{"formula": "Ca2Pb", "sg": "Pnma", "xc": "r2SCAN, at 300 K with vibrations", "volume at 300 K with vibrations by r2SCAN [Å³ per atom]": 33.14}
{"formula": "cubic SZn", "observed": "volume = 19.09 Å³/atom (diffraction)", "xc": "r2SCAN, at 300 K with vibrations", "volume at 300 K with vibrations by r2SCAN [Å³ per atom]": 19.75}
{"formula": "B1 TeYb", "observed": "volume = 32.31 Å³/atom (diffraction)", "xc": "r2SCAN+rVV10, at 300 K with vibrations", "volume at 300 K with vibrations by r2SCAN [Å³ per atom]": 30.58}